First-principles data

Task: estimate the LDA result for tetragonal CaTiO3.
Answer: computed smallest direct gap 2.269 eV
In experiments on CaTiO3 (orthorhombic perovskite, Pnma), the smallest direct gap is 3.5 eV (Gamma-Gamma, approximate).

Q: What does PBEsol give for the calcium scandium titanium phosphide CaSc2TiP4 [P2/m, monoclinic]?
A: The energy of formation is -1.26 eV/atom.

Task: estimate the r2SCAN result for Sc8AlInBi2N4 [Imm2, orthorhombic] (+2% biaxial strain in the (001) plane).
Answer: volume 17.7 Å³/atom

Task: estimate the vdW-DF-cx result for Hf4Fe3Co intermetallic [P4/mmm, tetragonal].
Answer: net moment 0.06 μB/atom

Task: estimate the r2SCAN result for the lead tin sulfide Pb4Sn3S7 [Imm2, orthorhombic] (-3% uniaxial strain along [100]).
Answer: longest distance from Pb to its first shell of neighbours 3.004 Å and mean transverse strain 0.921 %

Q: What does AM05 give for CoNi3Al2 intermetallic [Pmmm, orthorhombic] (spins up-up-down)?
A: The net moment is 0.10 μB/atom.

Q: What does PBEsol give for the ruthenium silicide Ru2Si [P6_3/mmc, hexagonal]?
A: The volume is 13.0 Å³/atom.

Q: What does LDA give for LiBa4TaNb2O12 [I4/mmm, tetragonal]?
A: The computed band gap is 2.43 eV.

Q: What does vdW-DF give for stibivanite (Sb2VO5) [C2/c] (spins ferromagnetic)?
A: The net moment is 0.12 μB/atom.

Task: estimate the PBEsol+DMFT result for the manganese bismuth oxide MnBi2O6 [P-31m, trigonal] (on the lattice of MgBi2O6).
Answer: largest lasting moment of a d shell in the paramagnet 3.158 μB and largest instantaneous moment of a d shell 3.380 μB

Task: estimate the rSCAN result for SnZrO3 [P4mm] (+0.5% uniaxial strain along [110]).
Answer: volume 14.4 Å³/atom

Task: estimate the HSE06+D3 result for In7GaTe3Se5 [P3m1, trigonal] (at 3 GPa).
Answer: lattice constant a 4.011 Å, lattice constant c 32.97 Å, density 5.970 g/cm³, mean distance to the nearest neighbour 2.655 Å, shortest distance from Ga to its first shell of neighbours 2.530 Å and longest distance from Ga to its first shell of neighbours 2.592 Å

Task: estimate the HSE06 result for ordered In0.75Al0.25As [Cmmm, orthorhombic].
Answer: computed band gap 0.00 eV

Task: estimate the rSCAN result for RbAgC2 [P4/mmm].
Answer: computed band gap 2.77 eV

Q: What does PBEsol give for a sheet of Ga4TeSeS2?
A: The lattice constant a is 3.754 Å, the lattice constant b is 6.458 Å, the mean distance to the nearest neighbour is 2.407 Å, the height between the outermost atoms is 5.037 Å, the shortest distance from Te to its first shell of neighbours is 2.611 Å and the longest distance from Te to its first shell of neighbours is 2.629 Å.

Q: What does PBEsol give for the silver cobalt fluoride AgCoF4 [Cmmm, orthorhombic]?
A: The computed band gap is 0.00 eV.

Q: What does PET-OMat-S+D3(BJ) (machine-learned potential) give for C12H14N4O2 [P2_1/c, monoclinic] (at 4.5 GPa)?
A: The volume is 7.4 Å³/atom.
Experimentally, C12H14N4O2 (P21/c) at ambient pressure has a volume of 9.33 Å³/atom (288 K, diffraction).

Q: What does PET-OMat-S (machine-learned potential) give for the scandium silver vanadium selenide Sc3Ag3VSe8 [R-3m, rhombohedral]?
A: The lowest optical phonon at the zone centre (negative if imaginary) is -25.57 cm⁻¹.

Q: What does PBEsol give for the lead tin telluride Pb5SnTe6 [C2/m, monoclinic]?
A: The volume is 32.9 Å³/atom.

Q: What does MVS give for ZnAl4Sb4S [R3m, rhombohedral]?
A: The hole mass (harmonic mean over directions) is 0.297 m_e.

Task: estimate the PET-MAD-S 1.6 (machine-learned potential) result for the scandium indium sulfide Sc2InS [R-3m, rhombohedral] (-3% uniaxial strain along [1-100]).
Answer: energy relative to the unstrained cell 6.173 meV/atom and uniaxial stress, positive in tension -3.196 GPa

Task: estimate the B1WC result for Sr3V2O8 [R-3m].
Answer: computed band gap 5.22 eV
Experimentally, it has an optical gap of 3.75 eV (powder, diffuse reflectance edge).

Q: What does HSE06+D3(BJ) give for the tantalum tin platinum selenide TaSn2Pt2Se10 [P-3m1, trigonal]?
A: The density of states within about 0.4 eV of the Fermi level is 0.151 states/eV per atom.

Q: What does PET-OMat-S (machine-learned potential) give for YNi2Ga intermetallic [P6_3/mmc, hexagonal] (-1.5% biaxial strain in the (0001) plane)?
A: The volume is 16.1 Å³/atom.